ThB4 (P4/mbm): calculated and measured properties

Young's modulus
- calculated, r2SCAN: 430 GPa
- calculated, r2SCAN+rVV10: 437 GPa
- lab: 148 GPa (ThB4 type)

Formation energy
- calculated, PBE: -0.621 eV/atom
- calculated, r2SCAN+rVV10: -0.664 eV/atom
- calculated, r2SCAN: -0.652 eV/atom
- lab: -52 kcal/mol, or -0.451 eV/atom (formation enthalpy, tetragonal, D1e type, 298 K)
- lab: -218 kJ/mol, or -0.452 eV/atom (formation enthalpy)
- lab: -217.6 kJ/mol, or -0.4511 eV/atom (formation enthalpy, tetragonal, 298 K)
- lab: -217 kJ/mol, or -0.45 eV/atom (formation enthalpy, 298 K)

Cohesive energy
- calculated, PBE: 6.88 eV/atom
- calculated, r2SCAN+rVV10: 6.98 eV/atom
- calculated, r2SCAN: 6.79 eV/atom
- lab: 6.38 eV per atom (tetragonal, atomization energy from thermochemical data at 298 K)

Density
- calculated, PBE: 8.44 g/cm³
- calculated, r2SCAN+rVV10: 8.45 g/cm³
- calculated, r2SCAN: 8.42 g/cm³
- lab: 8.45 g/cm³ (ThB4 type, theoretical, from lattice)

Volume
- calculated, the RPA on the volume (on r2SCAN's orbitals): 10.77 Å³/atom
- calculated, r2SCAN+rVV10: 10.81 Å³/atom
- calculated, r2SCAN: 10.86 Å³/atom
- calculated, PBE: 10.83 Å³/atom
- lab: 10.83 Å³/atom (diffraction)